Calculated properties

r2SCAN run on PdGd (Cmcm, no. 63) finished: calculated bandgap = 0.00 eV
HSE06 run on CuAcS₂ (P2₁/c, no. 14) finished: calculated bandgap = 2.24 eV
r2SCAN+rVV10 run on BiPdLa (P4̄m2, no. 115) finished: calculated bandgap = 0.00 eV; vs experimental value: BiPdLa (F-43m): band gap = 0.05 eV (polycrystal, Arrhenius slope of high-temperature resistivity)
HSE06 run on Cs₂Te (Pnma, no. 62) finished: calculated bandgap = 2.65 eV; vs experimental value: band gap = 3.3 eV
HSE06 run on CdBrCl (P2/m) finished: calculated bandgap = 4.21 eV
HSE06 run on ZrNa₂O₃ (C2/m, no. 12) finished: calculated bandgap = 6.10 eV
r2SCAN+rVV10 run on BaCsAs (P4/nmm, no. 129) finished: calculated bandgap = 1.28 eV
r2SCAN+rVV10 run on Pb₂SiO₅ (C2/c, no. 15) finished: calculated bandgap = 2.16 eV
HSE06 run on perovskite-type TaRbO₃ finished: calculated bandgap = 3.46 eV
an optimally tuned hybrid with spin-orbit coupling run on BiB3O6 (R-3) finished: calculated bandgap = 6.33 eV; vs experimental value: BiB3O6 (C2): band gap = 4.55 eV (single crystal)
r2SCAN+rVV10 run on Cs7BiTe (Amm2) finished: calculated bandgap = 0.00 eV
DD-r2SCANH run on pure-silica chabazite (SiO2) (R-3m) finished: calculated bandgap = 11.58 eV; vs experimental value: SiO2 (phase not stated): band gap = 9.0 eV (300 K)
HSE06 run on Y₂O₅C (Cmcm, no. 63) finished: calculated bandgap = 6.03 eV
HSE06 run on KVO₄H₂ (Fdd2, no. 43) finished: calculated bandgap = 5.59 eV
HSE06 run on Rb₂H₂TeO₅ (P1̄, no. 2) finished: calculated bandgap = 4.48 eV
HSE06 run on SnPdF₈ (C2/m, no. 12) finished: calculated bandgap = 2.67 eV